formula & space group & case & experimental value & method & remark & E_vac − E_VBM [eV] \\
\hline
avogadrite (KBF4) & Pnma & (001) surface, 10.5 Å film & - & r²SCAN & - & 9.31 \\
Co2Ge3O8 & No. 12 & (100) surface plane, film 9.5 angstroms in thickness & - & r²SCAN+rVV10 & doubtful: the cells may be in different spin or electronic states, so their differences needn't come from the stated change & 4.95 \\
Zn2CaP2 & No. 164 & (10-11) surface plane, film 6.1 angstroms in thickness & Zn2CaP2 (P-3m1): ionisation energy 5 eV (powder, photoelectron yield spectroscopy) & vdW-DF2 & - & 5.26 \\
AlGa3P2Sb2 & No. 156 & (11-20) surface plane, film 10.2 angstroms in thickness & - & rMS-RPBEl & - & 4.77 \\
MoWS4 & No. 35 & sheet, number of layers: 3 & - & rVV10 & - & 5.45 \\
GaCd2AgS4 & No. 121 & (100) surface plane, film 14.4 angstroms in thickness & - & HSE12 & - & 7.17 \\
NaK2SbO4 & No. 82 & (100) surface plane, film 12.2 angstroms in thickness & - & r²SCAN & - & 6.33 \\
Ba2SiO4 & No. 11 & (010) surface plane, film 5.7 angstroms in thickness & - & HLE16 & - & 5.64 \\
Hf3N4 & No. 166 & (11-20) surface plane, film 5.1 angstroms in thickness & - & GGA-PBEsol & - & 3.26 \\
HfAg2BaSe4 & No. 23 & (100) surface plane, film 10.0 angstroms in thickness & - & LDA & - & 5.75 \\
Ba2PI & R-3m & (11-20) surface, 9.4 Å film & - & HSE12+SOC & - & 3.51 \\
Ruddlesden-Popper Fe2Sr3O6 & - & (101) surface plane, film 7.5 angstroms in thickness & - & HSE & not the ground state; doubtful: this k-mesh is coarse for a metal & 4.63 \\